Formula & Symmetry & Case & Functional & Remark & Mean atomic volume [A^3/atom] & lab value \\
\hline
C6H8N2O2 & P21/c, #14 & at 8 GPa & HSE06+D3(BJ) & - & 6.7 & C6H8N2O2 (P21/c) at ambient pressure: volume = 9.13 Å³/atom (100 K, diffraction) \\
PtPd2Tl & P4/mmm & -0.8% biaxial strain in the (001) plane & DFT (r2SCAN) & - & 16.6 & - \\
BaSrIn2Sb2 & P-3m1 & - & DFT (PBEsol) & - & 33.5 & - \\
NbMoN2 & R-3m, #166 & at 12 GPa & DFT (r2SCAN) & - & 10.1 & - \\
Y4Ta2O11 & P-1, #2 & - & SevenNet-0 (machine-learned potential) & - & 12.9 & - \\
WAlO4 & P21/c, #14 & - & DFT (PBEsol) & - & 10.1 & WAlO4 (C2/m): volume = 9.78 Å³/atom (diffraction) \\
AlPS2 & P2/c, #13 & - & DFT (PBEsol) & - & 18.3 & - \\
In6S7 & P21/m, #11 & -0.75% biaxial strain in the (001) plane & DFT (PBEsol) & - & 22.4 & unstrained In6S7 (P21/m): volume = 22.86 Å³/atom (diffraction) \\
Hf3TiO8 & Pmmm & at 3 GPa & DFT (PBEsol) & - & 10.2 & - \\
In2CO & R-3m & - & DFT (PBEsol) & - & 14.7 & - \\
PdSe2 & P21/c & - & r²SCAN+rVV10 & - & 22.0 & PdSe2 (Pbca): volume = 21.20 Å³/atom (diffraction) \\
CrAl & Fd-3m, #227 & - & DFT (PBEsol) & - & 12.7 & - \\
Fe3GeO4 & I-42m & at 3 GPa & DFT (PBEsol) & not the ground state & 12.3 & - \\
Pt & R-3m & - & rev-vdW-DF2 & - & 15.6 & Pt (Fm-3m): volume = 15.09 Å³/atom (diffraction) \\
Ga2Al2NP3 & P3m1, #156 & - & PET-OMat-S (machine-learned potential) & - & 18.2 & - \\
PdIn2Br4Cl2 & I4/mmm & - & DFT (PBEsol) & - & 26.6 & - \\
SrAlGeH & P3m1, #156 & +2% biaxial strain in the (10-10) plane & rev-vdW-DF2 & - & 20.3 & - \\
Ta6Zr6PdPt3 & R3, #146 & - & MACE-MPA-0 (machine-learned potential) & - & 18.6 & - \\
V4CrS4 & I4/m, #87 & - & DFT (PBEsol) & - & 13.4 & - \\
Al2Nb2C3 & C2/m & - & DFT (PBEsol) & - & 11.5 & - \\
MgZr2Mo & P4/mmm, #123 & +1.5% uniaxial strain along [001] & PET-MAD-S 1.6 (machine-learned potential) & - & 21.2 & - \\
TaAs2BiO10 & Fmm2 & at 8 GPa & DFT (PBEsol) & - & 11.2 & - \\
In2NBi & P4/nmm & - & DFT (PBEsol) & - & 21.5 & - \\
SrGe2Sb2 & R-3m, #166 & - & rev-vdW-DF2 & - & 28.5 & - \\
RhAlCu2 & Pmm2 & - & PET-OMAD-S (machine-learned potential) & - & 12.7 & - \\
Ar & R-3m, #166 & - & PET-OMAD-S+D3(BJ) (machine-learned potential) & - & 38.9 & - \\
CuAgGa4As2Te4 & C222, #21 & - & PET-MAD-S 1.6 (machine-learned potential) & - & 26.9 & - \\
CSe2 & P42/mnm, #136 & - & r²SCAN+rVV10+SOC & - & 30.0 & - \\
Ir3Sn4 & R-3m, #166 & - & DFT (r2SCAN) & - & 20.4 & - \\
Zr6RuRh & I4/mmm, #139 & -2.4% biaxial strain in the (001) plane & DFT (r2SCAN) & - & 19.8 & - \\
Ta6WMo5 & Immm, #71 & - & MACE-MPA-0 (machine-learned potential) & - & 16.9 & - \\
Ca2Ni6Cu3Ag & Imm2, #44 & +1.5% uniaxial strain along [001] & DFT (PBEsol) & - & 14.2 & - \\